Computed values

Q: What does r2SCAN+rVV10 give for Ni1 Pd2 Pt1 [Pmm2, No. 25]?
A: The net magnetic moment μ is 0.50 μB/atom.

Task: estimate the GGA-PBE result for Mg3CoAl9Si5 [P-62m].
Answer: ΔEf -0.13 eV atom⁻¹

Task: estimate the HSE result for Hf2N2S [P-3m1].
Answer: computed lowest direct bandgap 2.798 eV

Task: estimate the GGA-PBEsol result for WO3 [Pm-3m] (-0.75% biaxial strain in the (110) plane).
Answer: mean atomic volume 13.6 Å³/atom
As measured, unstrained WO3 (P21/c) has a volume of 13.24 Å³/atom (diffraction).

Q: What does HSE06@PBE give for R-Nb2O5?
A: The computed bandgap is 4.08 eV.
Experimentally, Nb2O5 (phase not stated) has a band gap of 3.4 eV (n-type).

Task: estimate the GGA-PBE result for Si7 Sn1 [R3, No. 146] (remark: without LO-TO splitting).
Answer: maximum zone-center phonon frequency (no LO-TO splitting) 459 cm-1

Task: estimate the GGA-PBE result for Hg2 S3 Se1 Zn2 [Pmm2, No. 25] (remark: doubtful: the gap is so narrow that the bands may be inverted).
Answer: electron effective mass m* 0.04 m0

Q: What does GGA-PBE give for 3C-SiC [F-43m]?
A: The computed lowest direct bandgap is 4.537 eV.
Measurements on it find a smallest direct gap of 6.0 eV (cubic, 300 K).

Q: What does r²SCAN give for Nb3 O8 Ta1 [C222, No. 21] (+2% biaxial strain in the (100) plane, other dimensions held)?
A: The mean biaxial stress (tension positive) is 6.424 GPa.

Q: What does AM05 give for H6 Hf1 Pb1 [R-3m, No. 166] (remark: doubtful: it includes the strain energy of another functional's geometry)?
A: The ΔEf is 0.00 eV atom⁻¹.

Q: What does GGA-PBEsol give for MnFeCo2 [P2/m]?
A: The mean density of states in a window of roughly ±0.2 eV centred on EF is 1.105 states/eV per atom, the near-EF spin polarization is -0.85 % and the max. atomic spin moment ms is 2.482 μ_B.

Task: estimate the GGA-PBE result for O4 Ti1 W1 [Cmmm, No. 65] (+2% biaxial strain in the (010) plane, other dimensions held).
Answer: average nearest-neighbour interatomic distance 2.022 Å, minimum first-shell coordination distance d_min of W 2.009 Å and largest W–ligand distance in the first coordination shell 2.043 Å